First-principles data

Q: What does r2SCAN+rVV10 give for Cs2MgGeTe4 [Fddd, no. 70]?
A: The calculated energy band gap is 0.97 eV.

Q: What does HSE06 hybrid DFT give for MgIn2SiN4 [Pmn21]?
A: The calculated energy band gap is 2.67 eV.

Q: What does r2SCAN meta-GGA give for silicon(IV) selenide [Ibam, no. 72]?
A: The calculated energy band gap is 2.31 eV.
As measured, SiSe2 (phase not stated) has a band gap of 2.4 eV.

Q: What does HSE06 hybrid DFT give for CaHf2SnS6 [C2/m, no. 12]?
A: The calculated energy band gap is 2.01 eV.

Task: estimate the r2SCAN meta-GGA result for KNaLa16Ge8Te9 [P3m1, no. 156].
Answer: calculated energy band gap 0.00 eV

Q: What does r2SCANh give for RbNaGe2O5 [P21/c, no. 14]?
A: The calculated energy band gap is 4.72 eV.

Q: What does HSE06 hybrid DFT give for ZnGaIO6 [P312]?
A: The calculated energy band gap is 1.66 eV.

Task: estimate the HSE06 hybrid DFT result for TlBaSnTaO6 [F-43m, no. 216].
Answer: calculated energy band gap 3.28 eV

Task: estimate the HSE06 hybrid DFT result for Ca2CdZnAs2S [R3m, no. 160].
Answer: calculated energy band gap 1.59 eV

Task: estimate the r2SCAN+rVV10 result for TlSc2S3 [P-3m1, no. 164].
Answer: calculated energy band gap 0.00 eV

Task: estimate the r2SCAN+D4 result for Li4Cu(C6H4O3N)4(OH)·3H2O [P1, no. 1].
Answer: calculated energy band gap 1.85 eV

Task: estimate the HSE06 hybrid DFT result for actinium(III) iodide [P63/mmc, no. 194].
Answer: calculated energy band gap 2.95 eV

Task: estimate the rev-vdW-DF2 result for Sb3AsI12Br8Cl24 [P1].
Answer: calculated energy band gap 0.73 eV

Task: estimate the HSE06 hybrid DFT result for K2PbZnO4 [Pc, no. 7].
Answer: calculated energy band gap 2.48 eV

Task: estimate the DD-r2SCANH with spin-orbit coupling result for BaMg2GaAlN4 [P2/m, no. 10].
Answer: calculated energy band gap 3.69 eV

Q: What does DFT-LDA give for Hf2ZrSi2Se [Pmmn, no. 59]?
A: The calculated energy band gap is 0.00 eV.

Q: What does HSE06 hybrid DFT give for GdAg16Hg7GaGe7Te16Se16 [P2, no. 3]?
A: The calculated energy band gap is 0.64 eV.

Q: What does HSE06 hybrid DFT give for Ca3MgS4 [R-3m, no. 166]?
A: The calculated energy band gap is 3.48 eV.

Q: What does HSE06 hybrid DFT give for Li3SF [Pm-3m, no. 221]?
A: The calculated energy band gap is 5.74 eV.

Task: estimate the HSE06 hybrid DFT result for trizirconium tetranitride [I4132, no. 214].
Answer: calculated energy band gap 1.15 eV
In experiments on Zr3N4 (cubic Th3P4 type, I-43d), the band gap is 1.6 eV (direct; spectroscopy combined with theory, soft X-ray spectroscopy).

Q: What does DD-r2SCANH with spin-orbit coupling give for BiOSe [I4/mmm, no. 139]?
A: The calculated energy band gap is 0.91 eV.

Task: estimate the r2SCAN+rVV10 result for FeSe2 [Pbca].
Answer: calculated energy band gap 0.94 eV
When FeSe2 (Pnnm) is measured, the band gap is 0.9 eV.

Task: estimate the HSE06 hybrid DFT result for NaSiBO4 [Cc, no. 9].
Answer: calculated energy band gap 7.15 eV

Q: What does HSE06 hybrid DFT give for barium orthotellurate [P-1, no. 2]?
A: The calculated energy band gap is 5.20 eV.

Q: What does HSE06 hybrid DFT give for actinium sesquioxide [Pnma, no. 62]?
A: The calculated energy band gap is 3.81 eV.

Task: estimate the HSE06 hybrid DFT result for OsGa2 [Fddd, no. 70].
Answer: calculated energy band gap 1.29 eV

Task: estimate the r2SCAN meta-GGA result for La17ZrZn17AlSi18 [Pmm2].
Answer: calculated energy band gap 0.00 eV

Q: What does r2SCANh give for Ca7NiGa16Se16S16 [P2]?
A: The calculated energy band gap is 1.98 eV.

Task: estimate the r2SCAN+rVV10 result for K3Bi3SnS8 [R-3m, no. 166].
Answer: calculated energy band gap 1.39 eV

Q: What does HSE06 hybrid DFT give for Sr3GeI2 [C2/m, no. 12]?
A: The calculated energy band gap is 1.03 eV.

Q: What does HSE06 hybrid DFT give for InAlSe2 [I4/mcm, no. 140]?
A: The calculated energy band gap is 0.12 eV.

Task: estimate the HSE06 hybrid DFT result for Li2ZrO3 [Cmcm].
Answer: calculated energy band gap 4.57 eV
Experimentally, Li2ZrO3 (C2/c) has a smallest direct gap of 5.5 eV (powder, UV-vis diffuse reflectance).